DFT results

As measured, ScB2 (P6/mmm) has a volume of 10.08 Å³/atom (diffraction).
Q: What does PBE+D3 give for AlB2-type ScB₂ (P6/mmm)?
A: The cell volume per atom is 9.8 Å³/atom.

Task: estimate the PBE result for A15 Cr₃Ga.
Answer: spin magnetic moment of Cr 0.00 μB

When Cs2TlAgBr6 (Fm-3m) is measured, the band gap is 0.95 eV.
Task: estimate the HSE06 result for Cs2TlAgBr6 (Fm-3m).
Answer: calculated bandgap energy 0.00 eV

Experimentally, VOCl (Pmmn) has an optical gap of 2.1 eV (roughly, at an unstated temperature, by optical absorption, on thin flakes).
Q: What does G0W0 from r2SCAN+U give for VOCl (Pmmn) (on the r2SCAN+U+rVV10 structure)?
A: The calculated smallest direct gap is 2.60 eV.

In experiments on WB (I41/amd), the bulk modulus is 381 GPa (powder, radial X-ray diffraction in a diamond anvil cell to 36 GPa).
Q: What does B3LYP give for α-WB (I4₁/amd)?
A: The bulk modulus B0 is 343 GPa.

Q: What does r2SCANh give for Na₆Si₃OS₈ (P2₁/c)?
A: The cell volume per atom is 21.8 Å³/atom.

Task: estimate the PBE+D3 result for EuCdGeSe₄ (Ama2).
Answer: E_f -0.88 eV/atom

Task: estimate the revTPSS result for Ti₂GaN (P6₃/mmc).
Answer: E_f -1.30 eV/atom

When BaWO4 (I41/a) is measured, a = 5.64, c = 12.689 Å (tetragonal).
Q: What does PBEsol give for scheelite-type BaWO4 (I41/a)?
A: The cell length a is 5.605 Å and the length of lattice vector c is 12.555 Å.

As measured, La2O3 (P-3m1) has a formation enthalpy of -1792 kJ/mol (powder, 298.15 K, assessed combustion and solution calorimetry).
Task: estimate the rev-vdW-DF2 result for cubic La₂O₃ (Ia-3).
Answer: E_f -3.58 eV/atom

Q: What does LAK give for orthorhombic CrAs?
A: The bulk modulus B0 is 94 GPa.

Q: What does vdW-DF2 give for CeOs₄P₁₂ (Im-3)?
A: The E_f is -0.48 eV/atom.

As measured, MnB (Pnma) has a = 5.539, b = 2.962, c = 4.127 Å (single crystal, 295 K, single-crystal X-ray diffraction, on the paper's own axes).
Task: estimate the B3LYP result for FeB-type MnB.
Answer: cell length a 5.668 Å, unit cell dimension b 2.961 Å and length of lattice vector c 4.149 Å

Q: What does PBEsol give for PbFCl-type SrClF?
A: The calculated bandgap energy is 5.73 eV.

Task: estimate the r2SCAN+rVV10 result for Cs₃Sb₂I₉ (P-3m1).
Answer: E_f -1.03 eV/atom

Task: estimate the PBE+D3 result for C14 LaOs₂.
Answer: magnetic moment 0.00 Bohr magnetons per atom

Q: What does r2SCAN+D4 give for CsTi₃Bi₅ (P6/mmm)?
A: The cell volume per atom is 30.8 Å³/atom.

Measurements on WTe2 (Pmn21) find a = 6.282, c = 14.07 Å (Td orthorhombic, 300 K, powder XRD, on the paper's own axes).
Q: What does B3LYP give for WTe2 (Pmn21) (remark: it relaxed far from the starting structure)?
A: The cell length a is 3.574 Å, the unit cell dimension b is 6.378 Å and the length of lattice vector c is 25.727 Å.

Task: estimate the PBEsol result for MnGeP₂ chalcopyrite.
Answer: spin magnetic moment of Mn 3.14 μB

In the lab, K3Ta2AsSe11 (Cc) shows a volume of 27.78 Å³/atom (diffraction).
Task: estimate the HSE06 result for K₃Ta₂AsSe₁₁ (Cc).
Answer: cell volume per atom 29.7 Å³/atom

When KH (Fm-3m) is measured, a = 5.7 Å (B1).
Q: What does HSEsol give for KH (Fm-3m)?
A: The cell length a is 5.604 Å.

Experiment gives TiAl (γ, P4/mmm) a bulk modulus of 110 GPa (298 K).
Q: What does optB86b-vdW give for gamma-TiAl (P4/mmm)?
A: The bulk modulus B0 is 118 GPa.

Measurements on RbI (Fm-3m) find a zone-centre TO phonon of 75 cm⁻¹ (infrared reflectivity oscillator fit).
Q: What does HSE06 give for rock salt RbI (Fm-3m)?
A: The transverse optical phonon frequency at the Γ point is 67.3 cm-1.

Q: What does HSE06+D3 give for FeGe(OH)₆ (P1) (remark: D3 may have made this false)?
A: The calculated bandgap energy is 3.46 eV.